DFT results

When VNbZrN3 (space group Cm, No. 8) is calculated with r2SCAN, the mass density is 7.211 g/cc, the mean nearest-neighbor separation is 2.140 Å, the lattice constant a is 7.589 Å, the b is 2.960 Å, the lattice parameter c is 5.835 Å and the interaxial angle β in the conventional cell is 103.2 °.

We ran optPBE-vdW on zinc-blende BP (space group F-43m, No. 216) (uniaxially strained by +2% along [110]) and found that its strain energy E_s is 5.191 meV atom⁻¹ and its axial stress under uniaxial loading (tensile positive) is 6.990 GPa.

When wurtzite ZnTe (space group P6_3mc, No. 186) (under biaxial strain of -1.2% in the (10-10) plane) is calculated with HSE06, the calculated energy gap is 2.3 eV. Experimentally, ZnTe (P63mc) has a band gap of 2.3 eV (nanostructure, micro-photoluminescence of single nanowires at room temperature).

When PbLiF3 (space group R3m, No. 160) is calculated with LDA, the directionally averaged hole effective mass (harmonic mean) is 1.154 m0.

When ScAgI4 (space group I-4, No. 82) (under an applied pressure of 3 GPa) is calculated with HISS, the calculated energy gap is 3.8 eV.

When Se4I4BrCl3 (space group P1, No. 1) is calculated with evGW@r2SCAN, the calculated energy gap is 2.6 eV.

We ran HSE06 on VTiGe (space group I4/mmm, No. 139) and found that its average DOS within approximately ±0.2 eV of the Fermi level is 0.427 states/eV per atom.

We ran PET-OMat-S (machine-learned potential) on Cu2BeBrCl3 (space group Cm, No. 8) (remark: without LO-TO splitting) and found that its ω_max(Γ) is 522 1/cm.

When ZnYBC (space group P4/nmm, No. 129) is calculated with r2SCAN, the mass density is 5.555 g/cc, the mean nearest-neighbor separation is 1.910 Å, the lattice constant a is 3.617 Å, the lattice parameter c is 8.094 Å and the ⟨d_NN⟩ (Zn site, 4-fold coordination) is 2.318 Å.

We ran PBEsol on Zr2HfCN2 (space group Imm2, No. 44) and found that its K_0 is 263 GPa.

We ran MACE-MPA-0 (machine-learned potential) on TiCuAl (space group P63/mmc) and found that its volume is 15 Å³ per atom.

When Ca3NP (space group P6_3/mmc, No. 194) is calculated with LDA, the volume is 20 Å³ per atom. Experiment gives Ca3NP (Pm-3m) a volume of 21.16 Å³/atom (diffraction).

We ran PBEsol on NiNb (space group P4/mmm, No. 123) and found that its enthalpy of formation is -0.2 eV atom⁻¹. In the lab, NiNb (phase not stated) shows a formation enthalpy of -45.2 kJ/mol, or -0.234 eV/atom.

When Be4CdS2Se3 (space group Imm2, No. 44) is calculated with HSE06, the calculated smallest valence-to-conduction band gap at the same k-point is 3.151 eV.

When ThSi2-type YSi2 (uniaxially strained by +1.5% along [100]) is calculated with HSE06, the average DOS within approximately ±0.2 eV of the Fermi level is 0.297 states/eV per atom, the strain energy E_s is 0.708 meV atom⁻¹ and the axial stress under uniaxial loading (tensile positive) is 0.572 GPa.

We ran HSE06 on Ta2AlSn3 (space group Fmm2) (remark: doubtful: the cell and its end members may not have kept one structure) and found that its formation energy referenced to the I4/mcm phases of TaSn2 and TaAl2 is 43.66 meV atom⁻¹.

When AlCuS2 (space group P6_3/mmc, No. 194) is calculated with PBEsol, the lowest optical-branch frequency at the BZ center (negative for an imaginary mode) is 22.32 1/cm, the mean electronic dielectric constant ε_∞ is 7.083 and the directionally averaged long-wavelength refractive index is 2.661. In the lab, AlCuS2 (chalcopyrite, I-42d) shows a refractive index of 2.4.

When AgNiIrBa (space group R3m, No. 160) is calculated with PBEsol, the c13 is 40.97 GPa, the c33 is 90.84 GPa, the c44 is 13.59 GPa, the ħω_p (directional average) is 2.534 eV, the free-carrier plasma energy in the ab plane is 2.781 eV and the c-axis Drude plasma frequency is 1.945 eV.

When NaBaAgSnS4 (space group I-4) is calculated with PBEsol, the static dielectric constant ε_0 is 12.

We ran PBEsol on InAl4N2Sb3 (space group R3m) and found that its enthalpy of formation is 0.0 eV atom⁻¹.

When MnPt3Ga2 (space group P-3m1) is calculated with HSE12 (remark: not the ground state), the volume is 15 Å³ per atom.

We ran PET-OMat-S (machine-learned potential) on ordered GeSe0.5Te0.5 (space group Pmm2, No. 25) and found that its enthalpy of formation is -0.1 eV atom⁻¹.

We ran TASK on SnSi7 (space group Pmm2) (on the lattice of GeSi7) and found that its calculated energy gap is 0.6 eV.

When Al3PtRh2 (space group P4/mmm, No. 123) is calculated with PBEsol, the lowest optical-branch frequency at the BZ center (negative for an imaginary mode) is 93.02 1/cm.